DFT results

HSEsol predicts that BaSr4O5 in I4/m has a computed band gap of 3.88 eV.
r2SCAN+rVV10 predicts that KTlTe2 in I-4 has a computed band gap of 0.00 eV.
DFT (r2SCAN) gives Tb7OsPt in Cc (remark: 4f levels left out) a computed band gap of 0.00 eV.
DFT (r2SCAN) gives K2TiS3 in Amm2 a computed band gap of 1.57 eV.
r2SCAN+rVV10 predicts that La2CuIrO6 in P-1 has a computed band gap of 0.00 eV.
hybrid DFT (HSE06) predicts that CaZn(CO3)2 in R-3 has a computed band gap of 6.21 eV.
r2SCAN+rVV10 gives Ba2(C2O4)F2 in C2/m a computed band gap of 3.89 eV.
hybrid DFT (HSE06) predicts that Na5InO4 in P-42m has a computed band gap of 3.02 eV.
DFT (r2SCAN) gives ZrV2Sn in Fm-3m a computed band gap of 1.23 eV.
hybrid DFT (HSE06) predicts that LiScZrO4 in P4322 has a computed band gap of 5.76 eV.
r2SCAN+rVV10 gives TcCl3 in C2/m a computed band gap of 0.27 eV.
hybrid DFT (HSE06) gives LaYF6 in Pmn21 a computed band gap of 9.74 eV.
GW (G₀W₀@r2SCAN) gives Hf2SnO6 in Pnnm (start: r²SCAN) a computed band gap of 5.36 eV.
DFT-PBEsol predicts that caesium hydrogen sulphate in P1 has a computed band gap of 5.56 eV.
hybrid DFT (HSE06) predicts that CuCd2GaTe4 in I-42m has a computed band gap of 1.34 eV.
Measurements on ZrSiO4 (I41/amd) find a band gap of 7.1 eV (estimate from synchrotron-excited luminescence spectra). PBE0 gives reidite (zirconium(IV) silicate) a computed band gap of 6.81 eV.